DFT results

formula, symmetry, case, experiment, theory, formation energy [eV/atom]
ordered Mg2.5Zn0.5NiSbTe2, No. 160, -, -, r²SCAN+rVV10, -0.69
PdAu6In, No. 139, -, -, r²SCAN, -0.16
CaBe2As2, No. 62, -, -, r²SCAN+rVV10, -0.73
Zr24Sn7PoO64, No. 215, -, -, r²SCAN, -3.20
RhSn12Ge3O31Cl, No. 42, -, -, HSE06, -1.55
KCuIr2S4, No. 160, -, -, HSE06, -0.61
Sc6Hf7Ti3AsTe31, No. 156, -, -, r²SCAN, -0.99
KBa3CuTe4, No. 160, -, -, r²SCANh, -1.66
MoSi6PSe8S8, No. 1, -, -, r²SCAN+rVV10, -0.48
Sr7Ru12O36(O2)2, No. 2, -, -, r²SCAN, -1.62
MoSi62N, No. 160, -, -, r²SCAN, 0.04
ThH2S, Pmmn, -, -, r²SCAN, -1.27
KAlTeSe, No. 15, -, -, r²SCAN+rVV10, -1.15
B5C2N5, No. 13, -, -, r²SCAN, -1.09
ZnAl2S4, Fd-3m, -, -, r²SCAN, -1.20
Mn2CoAs3, P-3m1, -, -, r²SCAN, -0.37
SrLa2O4, Fd-3m, -, -, r²SCAN, -3.41
RbV3W6Si18N36, No. 187, -, -, r²SCAN, -1.13
Sn2O3, Iba2, -, -, r²SCAN+rVV10, -1.71
Hf3Sb2N2, No. 166, -, -, r²SCAN, -1.16
NbMoAs2S4, No. 14, -, -, r²SCAN, -0.79
Ag7V8O24, No. 6, -, -, r²SCAN, -1.87
Tl2Sc3Zr2N4, No. 164, -, -, r²SCAN, -1.50
Tl2HoInS4, R-3m, -, -, r²SCAN+rVV10, -1.22
HgInAsSe, No. 160, -, -, r²SCAN+rVV10, -0.32
NaYb2HfTa7C9, No. 160, without spin polarization, -, r²SCAN, -0.63
BaIr2Al2, No. 129, -, -, r²SCAN+rVV10, -0.73
Be4ZrN4, No. 15, -, -, r²SCAN, -1.24
Mg2P7Br, No. 162, -, -, r²SCAN, -0.46
B1 potassium fluoride, -, -, "formation enthalpy -567 kJ/mol (298.15 K, National Bureau of Standards evaluated thermochemical data)", r²SCAN, -2.94
GdBi11O12(CO3)(SO3)5, P1, -, -, r²SCAN, -1.49
orthorhombic perovskite calcium titanium oxide, -, -, "formation enthalpy -397.4 kcal/mol, or -3.447 eV/atom", r²SCAN, -3.45